Simulation summary

r2SCAN predicts that trigonal YGa3Al2 intermetallic (space group #164) has a basal-plane resistivity due to electron-phonon scattering at room temperature of 11.85 μΩ cm, a phonon resistivity ρph parallel to c at room temperature of 24.24 μΩ cm, an electron-phonon mass enhancement parameter λ of 0.299 and an electron mean free path at room temperature of 16.55 nm.

SevenNet-l3i5 (machine-learned potential) predicts that rhombohedral zinc tin chloride (ZnSnCl6) (space group #148) (fixed CdSnCl6 cell) (remark: without LO-TO splitting) has a highest phonon wavenumber at q = 0 (without LO–TO splitting) of 272 cm^-1.

HSE06 predicts that monoclinic In2GaP2As (space group #5) has a computed band gap of 1.32 eV.

rev-vdW-DF2 gives ReB2-type RuB2 (space group P63/mmc) a cell volume per atom of 8.9 Å3/atom. When RuB2 (Pmmn) is measured, the volume is 8.97 Å³/atom (diffraction).

r2SCAN gives MnFe2Ge (space group Fm-3m) a DOS within ~0.2 eV of EF of 1.191 states/eV per atom, a Fermi-surface average of vF of 2.397 10⁵ m/s, a spin polarisation of the electronic states near the Fermi level of -41.97 % and a highest spin magnetic moment among all atomic sites of 2.603 μB.

r2SCAN+D3(BJ) gives trigonal lead cadmium iodide (Pb2CdI6) (space group #162) (-0.75% biaxial strain parallel to (0001)) a cell volume per atom of 40.7 Å3/atom.

HSE06 gives β-BeO a lowest Γ-point phonon frequency excluding acoustic modes (imaginary reported as negative) of 193.1 cm^-1.

PBEsol predicts that orthorhombic Y6Zn3AlGa2 intermetallic (space group #71) has a K0 of 70 GPa.

PBEsol gives GaAl5SbAs5 (space group P3m1) (-1.5% biaxial strain in the (0001) plane) (remark: without LO-TO splitting) a highest phonon wavenumber at q = 0 (without LO–TO splitting) of 388 cm^-1.

BEEF-vdW gives NiAl3 (space group Pmmm) (remark: doubtful) a Fermi-surface average of vF of 7.041 10⁵ m/s.

HSE06 predicts that trigonal CV2 (space group #164) (+5.4% shear, axes [0001] and [1-100]) has a lowest Γ-point phonon frequency excluding acoustic modes (imaginary reported as negative) of 179.1 cm^-1.

DD-r2SCANH predicts that cubic aluminum niobium oxide (AlNbO4) (space group #216) (under 8 GPa) has a computed smallest valence-to-conduction band gap at the same k-point of 9.305 eV.

PBEsol gives CaZr2Ir2 (space group I4/mmm) (+3% biaxial strain in the (001) plane, other dimensions held) a DOS within ~0.2 eV of EF of 0.774 states/eV per atom, an elastic strain energy of 31.16 meV atom⁻¹ and a mean in-plane normal stress in the tension-positive convention of 7.116 GPa.

HSE06 predicts that tetragonal TiRh2Pd intermetallic (space group #123) has a lowest Γ-point phonon frequency excluding acoustic modes (imaginary reported as negative) of 143.1 cm^-1.

SCAN+rVV10 predicts that rhombohedral ordered In0.8Al0.2N (space group #160) has a computed smallest valence-to-conduction band gap at the same k-point of 0.225 eV.

HSE06 gives orthorhombic sodium indium gallium hydride (Na2InGaH4) (space group #38) a computed band gap of 1.47 eV.

HSE06 predicts that hexagonal NbCu2 intermetallic (space group #191) has a lowest Γ-point phonon frequency excluding acoustic modes (imaginary reported as negative) of 105.9 cm^-1.

PBEsol gives NaKSeS (space group P3m1) a hole conductivity effective mass (directional harmonic mean) of 1.153 m_0.

r2SCAN predicts that rhombohedral Sn5SSe3Te (space group #160) has a cell volume per atom of 28.2 Å3/atom.

r2SCAN+D3(BJ) predicts that trigonal Sn3GeS2Se6 (space group #156) (+2.4% [1-100] uniaxial strain, lateral dimensions fixed) has an elastic strain energy of 5.004 meV atom⁻¹ and a uniaxial stress σ (positive in tension) of 2.644 GPa.

r2SCAN gives Ti5MoN6 (space group P-3m1) a DOS within ~0.4 eV of EF of 0.465 states/eV per atom.

MACE-MPA-0 (machine-learned potential) predicts that orthorhombic LaPdZn2Al intermetallic (space group #44) has a K0 of 66 GPa.

PET-OMat-S (machine-learned potential) predicts that tetragonal NiIn2 intermetallic (space group #140) has a Hill-averaged shear modulus GH of 21.19 GPa, a Hill-averaged Young's modulus of 56.56 GPa, a c11 of 105.3 GPa, a c12 of 61.22 GPa, a c13 of 43.49 GPa and a c33 of 54.11 GPa.

r2SCAN predicts that InP2O4Br (space group P4/mmm) has a ΔEf of -1.01 eV/atom.